Calculated properties

Co1 K1 Na1 O3 (space group P2$_{1}$) by r2SCAN+rVV10 -> theoretical minimum direct band gap 1.26 eV
Fe4 K13 O17 (space group I-4) by r2SCAN+U -> theoretical minimum direct band gap 0.97 eV
Cs1 Ga1 O2 (space group Fmm2) by r2SCAN+U -> theoretical minimum direct band gap 3.32 eV
andradite (Ca$_{3}$Fe$_{2}$Si$_{3}$O$_{12}$) by r2SCAN+U -> theoretical minimum direct band gap 2.89 eV
CuMgI3 (space group R-3m) by hybrid DFT (HSE06) -> theoretical minimum direct band gap 3.29 eV
Bi2 Cd1 S4 (space group I-42d) by hybrid DFT (HSE06) -> theoretical minimum direct band gap 1.92 eV
Ga1 Li1 Si1 (space group F-43m) by hybrid DFT (HSE06) -> theoretical minimum direct band gap 2.14 eV
Ga2 Ge1 N4 Zn1 (space group I-4) by hybrid DFT (HSE06) -> theoretical minimum direct band gap 2.91 eV; vs expt.: Ga2 Ge1 N4 Zn1 (alloy, P63mc): band gap 3.02 eV
NbVO4 (space group P-421m) by r2SCAN+rVV10 -> theoretical minimum direct band gap 0.41 eV
Ag1 Bi1 K2 (space group Cmcm) by hybrid DFT (HSE06) -> theoretical minimum direct band gap 1.56 eV
Br1 I1 O4 Ta2 (space group Amm2) by hybrid DFT (HSE06) -> theoretical minimum direct band gap 1.95 eV
Br3 Li4 S2 Sb1 (space group P2$_{1}$/m) by DFT (r2SCAN) -> theoretical minimum direct band gap 2.32 eV
In1 Se1 Te1 Tl1 (space group Ima2) by hybrid DFT (HSE06) -> theoretical minimum direct band gap 1.01 eV
Al1 Te2 Tl1 (space group I-4m2) by hybrid DFT (HSE06) -> theoretical minimum direct band gap 1.65 eV
Hg1 Pd1 S2 (space group Pnnm) by hybrid DFT (HSE06) -> theoretical minimum direct band gap 2.21 eV
Ag1 Cs2 Ir1 O5 (space group Fmm2) by DFT (r2SCAN) -> theoretical minimum direct band gap 0.88 eV